Calculated properties

ZrTa (space group P-3m1)
functional: PBEsol
remark: without LO-TO splitting
top zone-centre optical mode: 190 1/cm

GeSb2Se2Te2, 2D form, +0.75% uniaxial strain along a shortest lattice vector
functional: rVV10
remark: without LO-TO splitting
top zone-centre optical mode: 183 1/cm

ordered Cs0.6Na0.4Br (space group I4/mmm)
functional: PBEsol
remark: without LO-TO splitting
top zone-centre optical mode: 158 1/cm

Cr2Nb2C3Si (space group P3m1)
functional: PET-OMat-S (machine-learned potential)
remark: without LO-TO splitting
top zone-centre optical mode: 656 1/cm

YGaAl2N4 (space group P-42m)
functional: PBEsol
remark: without LO-TO splitting
top zone-centre optical mode: 694 1/cm

ordered Mg0.25Hg0.25Zn0.5O (space group Pm)
functional: MACE-MPA-0 (machine-learned potential)
remark: without LO-TO splitting
top zone-centre optical mode: 506 1/cm

Li2AgNbO4 (space group P-6m2)
functional: MACE-MPA-0 (machine-learned potential)
remark: without LO-TO splitting
top zone-centre optical mode: 694 1/cm

wurtzite GaAs (space group P63mc), +1% biaxial strain in the (10-10) plane
functional: Tersoff (force field)
remark: without LO-TO splitting
top zone-centre optical mode: 344 1/cm
experiment: GaAs (P63mc): highest zone-centre phonon = 267 cm⁻¹ (nanostructure, Raman scattering at room temperature)

1T-tantalum diselenide (space group P-3m1), -3% biaxial strain in the (0001) plane
functional: PBE+D3(BJ)
remark: without LO-TO splitting
top zone-centre optical mode: 280 1/cm

TiCoAgAl (space group P4mm), -3.6% biaxial strain in the (001) plane, other dimensions held
functional: PBEsol
remark: without LO-TO splitting
top zone-centre optical mode: 354 1/cm

InGaO3 (space group R3c)
functional: LDA
remark: without LO-TO splitting
top zone-centre optical mode: 648 1/cm

ordered Ge0.25Si0.75O2 (space group C2/m), -0.8% biaxial strain in the (001) plane
functional: SevenNet-0 (machine-learned potential)
remark: without LO-TO splitting
top zone-centre optical mode: 922 1/cm

sodium iodide (space group Fm-3m), -4.5% uniaxial strain along [111]
functional: r2SCAN
remark: doubtful: differences from other cells or methods may come from unequal k-meshes, smearings or other settings; without LO-TO splitting
top zone-centre optical mode: 121 1/cm
experiment: NaI (Fm-3m): highest zone-centre phonon = 115 cm⁻¹ (film, far-infrared transmission)

LuGaAl2O6 (space group R3)
functional: revPBE+D3(BJ)
remark: without LO-TO splitting
top zone-centre optical mode: 704 1/cm

Li2Pd (space group P6/mmm)
functional: PBEsol
remark: without LO-TO splitting
top zone-centre optical mode: 482 1/cm

ordered CuGa0.5Al0.5O2 (space group P-3m1)
functional: PBEsol
remark: without LO-TO splitting
top zone-centre optical mode: 775 1/cm

ordered Sc0.25In0.75N (space group Pm-3m), -4.5% biaxial strain in the (001) plane, other dimensions held
functional: PBE
remark: without LO-TO splitting
top zone-centre optical mode: 587 1/cm

ordered WS1.5Se0.5 (space group Pmm2), +1% uniaxial strain along [001]
functional: GFN1-xTB (tight binding)
remark: without LO-TO splitting
top zone-centre optical mode: 441 1/cm

ordered InP0.5Sb0.5 (space group P3m1)
functional: PBEsol
remark: without LO-TO splitting
top zone-centre optical mode: 292 1/cm

Ge (space group P43212)
functional: PBEsol
remark: without LO-TO splitting
top zone-centre optical mode: 283 1/cm
experiment: Ge (diamond, Fd-3m): highest zone-centre phonon = 300.7 cm⁻¹ (single crystal, 298 K, Raman scattering)

ordered In0.25Ga0.75Sb (space group R3m), at 2 GPa
functional: PBE
remark: without LO-TO splitting
top zone-centre optical mode: 217 1/cm

InScAlN3 (space group P21)
functional: PBEsol
remark: without LO-TO splitting
top zone-centre optical mode: 681 1/cm

MoRu2Al (space group Fm-3m)
functional: PBEsol
remark: without LO-TO splitting
top zone-centre optical mode: 319 1/cm

LiBiGe2O6 (space group P4/mmm)
functional: PBE
remark: without LO-TO splitting
top zone-centre optical mode: 817 1/cm